Calculated properties

According to DFT-HSE06, ScPt2Zn3 in No. 191 has a C33 of 271.6 GPa, a C44 of 49.27 GPa, a ν (Hill average) of 0.337, a polycrystalline longitudinal sound velocity of 4.379 km/s, a polycrystalline transverse sound velocity of 2.172 km/s and a Debye characteristic temperature from elastic data of 286.0 K.
According to DFT-r2SCAN, Pb4GeSn3 in No. 38 ((010) plane strained biaxially by -2.4%, remaining dimensions unchanged) has a DOS within ~0.2 eV of EF of 0.134 states/eV per atom, an E(ε) − E(0) of 12.19 meV per atom and a mean biaxial stress (tension positive) of -2.339 GPa.
At the DFT-r2SCAN level, vanadium aluminum carbide MAX phase in No. 194 ((11-20) plane strained biaxially by -1.5%, remaining dimensions unchanged) shows a DOS within ~0.2 eV of EF of 0.520 states/eV per atom, an E(ε) − E(0) of 7.964 meV per atom and a mean biaxial stress (tension positive) of -7.395 GPa.
At the mTASK level, copper(III) fluoride in No. 12 ((001) plane strained biaxially by -2.4%, remaining dimensions unchanged) shows a magnetic moment of 0.50 μB per atom.
According to HSEsol, TaNb in No. 11 has a bulk modulus of 200 GPa.
At the DFT-HSE06 level, CaIrO3-type magnesium metagermanate shows a calculated electronic band gap of 4.74 eV. In the lab, MgGeO3 (Pbca) shows an optical gap of 5.68 eV (polycrystal, 295 K, diffuse reflectance).
At the DFT-r2SCAN level, potassium tantalate in No. 221 (-2% [111] uniaxial strain) shows an E(ε) − E(0) of 4.456 meV per atom and a uniaxial stress (tension positive) of -5.611 GPa.
According to DFT-r2SCAN, Ba2SrH3O3Br3 in R3 (+2% uniaxial strain along [11-20], other dimensions held) has an ε(0) of 9.2.
According to BEEF-vdW, TiNb2Ga in No. 131 (lattice fixed to that of TiNb2Sn) has a calculated electronic band gap of 0.00 eV.
According to DFT-PBEsol, Mg2Cd3S3Se2 in R3m has a cell volume per atom of 25.2 Å³ per atom.
According to DFT-HSE06, LaPtAl4Ge2 in R-3m has a DOS within ~0.2 eV of EF of 0.168 states/eV per atom, a G_VRH of 53.78 GPa, a VRH-averaged elastic modulus E of 135.2 GPa, a C11 of 177.3 GPa, a C12 of 60.11 GPa and a C13 of 47.72 GPa.
According to sX-LDA, 1T-hafnium diselenide (-2% [0001] uniaxial strain) has a calculated minimum direct band gap of 1.638 eV. Experiment gives unstrained HfSe2 (1T, P-3m1) a smallest direct gap of 2.02 eV (reflectivity).